According to HSEsol, Zr₃Te₂S₂Cl₄ (P2, no. 3) has a calculated band gap of 0.7 eV. According to DFT (r2SCAN), Nb₃Na₂O₆ (P-62m, no. 189) has a density of 5.28 g/cm³, a cohesive energy of 6.05 eV/atom and a states at Fermi level of 0.19 per eV per atom. At the DFT (r2SCAN) level, V5W2Re (P4/mmm) shows a net magnetic moment of 0.0 μB per atom. At the r2SCAN+U level, Cs₃NiO₆ (P-1, no. 2) shows a density of 4.06 g/cm³ and an energy above competing phases of 16 meV/atom. According to DFT (PBE), Mg(NO3)2 (I-42d) has a net magnetic moment of 0.0 μB per atom. According to r2SCAN+U, MnTlF₄ (C2/c, no. 15) has a spin polarisation of a current along its best direction of 0.0 %, a largest altermagnetic splitting of 0.00 eV, a mean altermagnetic splitting of 0.000 eV and a lead of the best altermagnetic order over the best other of -17.9 meV per magnetic atom. According to r2SCAN+rVV10, LaNa₅Se₄ (I-42d, no. 122) has a density of 3.83 g/cm³ and a cohesive energy of 3.45 eV/atom. At the DFT (r2SCAN) level, CuCdO2 (C2) shows a shear modulus of 25 GPa and a Young's modulus of 67 GPa. According to r2SCAN+U, CrMnRbF₆ (F-43m, no. 216) has a calculated band gap of 3.2 eV. At the DFT (r2SCAN) level, rhombohedral YOF (R-3m, no. 166) shows a net magnetic moment of 0.0 μB per atom. At the DFT (r2SCAN) level, GaNi₂Mn₂Ge (P-6m2, no. 187) shows a density of 7.87 g/cm³, an energy above competing phases of 3 meV/atom, a cohesive energy of 4.09 eV/atom and a states at Fermi level of 0.35 per eV per atom. According to r2SCAN+U+rVV10 fit to orders, mean field, Cs3Fe2Cl9 (P-3m1) has a mean-field Néel temperature by the fit to orders of 218 K. Experimentally, Cr2Mg3Si3O12 (Ia-3d) has a volume of 9.86 Å³/atom (diffraction). According to r2SCAN+U, Cr₂Mg₃Si₃O₁₂ (Ia-3d, no. 230) has a volume of 10 Å³ per atom. At the hybrid DFT (HSE06) level, Zn2CoO3 (Cmc21) shows a calculated band gap of 2.0 eV. Measurements on MoLi4O5 (P-1) find a volume of 8.91 Å³/atom (diffraction). At the r2SCANh level, MoLi₄O₅ (I4, no. 79) shows a volume of 9 Å³ per atom. At the the learned potential PET-MAD, at its own relaxed structure and not DFT's level, YBeBO4 (I-4) shows a volume in a learned potential, at its own relaxed structure of 9.60 Å³ per atom, a formation energy in a learned potential, at its own relaxed structures of -3.151 eV per atom and an energy above rivals in a learned potential, at its own relaxed structures of 119 meV per atom. At the DFT (r2SCAN) level, HfAuKTe₃ (P2₁/m, no. 11) shows a formation energy of -0.9 eV per atom. At the DFT (r2SCAN) level, PaScSr₂O₆ (Fm-3m, no. 225) (nonmagnetic calculation) shows a formation energy of -3.6 eV per atom. At the DD-r2SCANH with spin-orbit coupling level, CuRb₃C₄ (R-3m, no. 166) shows an excess of the least direct gap over the band gap by DD-r2SCANH of 0.08 eV. In experiments on PtGe (Pnma), the volume is 16.14 Å³/atom (diffraction). At the DFT (r2SCAN) level, orthorhombic PtGe shows a volume of 16 Å³ per atom. At the r2SCAN+rVV10 level, Be₂KF₅ (C2/c, no. 15) shows a volume of 12 Å³ per atom. At the DFT (r2SCAN) level, Mn₃Zr₂P (P6₃/mmc, no. 194) shows a density of 6.81 g/cm³, an energy above competing phases of 133 meV/atom, a cohesive energy of 4.58 eV/atom and a states at Fermi level of 0.49 per eV per atom. At the r2SCAN+rVV10 level, HfLa₂N₂Te₂ (I4/mmm, no. 139) shows a net magnetic moment of 0.0 μB per atom. According to PET-MAD corrected by r2SCAN, by heating in classical dynamics, WMgO₄ (I4₁/amd, no. 141) (temperature: 1200) has a temperature of its mean structure's first change of symmetry in dynamics under a potential corrected by DFT of 112 K. At the DFT (r2SCAN) level, SnAuLa (F-43m, no. 216) shows a density of 8.93 g/cm³, an energy above competing phases of -78 meV/atom and a cohesive energy of 4.47 eV/atom. At the PBEsol+DMFT at 600 K, paramagnetic level, Ni₃Li₄F₁₂ (R-3, no. 148) (double counting: following, kelvin: 600) shows a paramagnet's largest lasting local moment along one axis by DMFT of 3.6 μB and a largest instantaneous local moment along one axis by DMFT of 3.67 μB. According to hybrid DFT (HSE06), Sn3ICl5 (Amm2) has a calculated band gap of 3.1 eV. At the r2SCAN+rVV10 level, LiAg2PS4 (I-42m) shows a net magnetic moment of 0.0 μB per atom. At the DFT (PBE) level, Mn₃Cd₂O₈ (C2/m, no. 12) shows a calculated least direct gap of 1.37 eV. According to DFT (PBE), Ga₂SiTe (I-42d, no. 122) has a net magnetic moment of 0.0 μB per atom. According to DFT (r2SCAN), Ta4VSb4 (I4/m) has a volume of 21 Å³ per atom. At the DFT (PBE) level, Mo₂KF₇ (P2/m, no. 10) shows a formation energy of -2.4 eV per atom.